CdPo (space group F-43m) / PBEsol / volume 37.4 Å³/atom; vs experiment: volume 37.01 Å³/atom (diffraction)
Ba5V5O14 (space group P-3m1), +1% biaxial strain in the (0001) plane / PBEsol (remark: doubtful) / volume 14.3 Å³/atom
BaSrTi2O6 (space group P4/mmm) / SevenNet-0 (machine-learned potential) / volume 12.7 Å³/atom
sodium aluminum nickel oxide (Na2AlNiO4) (space group No. 10) / MACE-MPA-0+D3(BJ) (machine-learned potential) (remark: not the ground state) / volume 9.7 Å³/atom
Li2Ge4O9 (space group No. 29) / SevenNet-0 (machine-learned potential) / volume 11.9 Å³/atom; vs experiment: volume 11.36 Å³/atom (298 K, diffraction)
CuGaSi2O6 (space group R3), at 20 GPa / HSE06 / volume 8.2 Å³/atom
ordered Sn0.1Ge0.9 (space group No. 119) / PBEsol / volume 23.9 Å³/atom
ScAu2Zn intermetallic (space group No. 225) / PET-MAD-S 1.6 (machine-learned potential) / volume 17.3 Å³/atom
inverse perovskite Sr3GeO (space group No. 62), +2.4% uniaxial strain parallel to [010] / r2SCAN / volume 26.3 Å³/atom; vs experiment: unstrained Sr3GeO (Pnma): volume 25.73 Å³/atom (diffraction)
TaNi intermetallic (space group No. 221) / PET-OMat-S (machine-learned potential) / volume 14.5 Å³/atom
copper tin oxide (CuSn3O4) (space group No. 107) / r²SCAN+D3(BJ) (remark: not the ground state) / volume 16.8 Å³/atom
magnesium cadmium zinc telluride (MgCdZnTe3) (space group No. 186) / r2SCAN / volume 32.5 Å³/atom
SnZn6SiNF (space group No. 216) / r²SCAN+SOC / volume 15.4 Å³/atom
aluminum selenide (Al3Se2) (space group No. 166) / HSE06 / volume 19.7 Å³/atom
ordered ZnTe0.4S0.2Se0.4 (space group No. 1), P1 ordered phase, 39% dissimilar pairs / HSE06 / volume 24.6 Å³/atom
PtHf2Se3Te3 (space group No. 8), -0.8% uniaxial strain parallel to [100] / rev-vdW-DF2 / volume 26.2 Å³/atom
Ta8Nb2CrMo intermetallic (space group No. 139) / PBEsol / volume 16.9 Å³/atom
lithium zinc gallium oxide (LiZn2GaO4) (space group No. 121) / PBEsol / volume 11.3 Å³/atom
Nb2V3Mo intermetallic (space group No. 166) / r²SCAN+SOC / volume 15.6 Å³/atom
AgSbTe2 (space group No. 65) / HSE06 / volume 27.8 Å³/atom; vs experiment: AgSbTe2 (P4/mmm): volume 27.91 Å³/atom (293 K, diffraction)
barium lead niobium oxide (BaPb2Nb2O8) (space group No. 160) / OFR2 / volume 16.6 Å³/atom
Co5Si (space group Cmmm), spins ferromagnetic / PBEsol / volume 10.3 Å³/atom
ordered Hf0.25Ti0.25Zr0.5O2 (space group No. 5) / rev-vdW-DF2 / volume 13.5 Å³/atom
TiTaNb2W4 intermetallic (space group No. 12) / PET-OMat-S (machine-learned potential) / volume 16.9 Å³/atom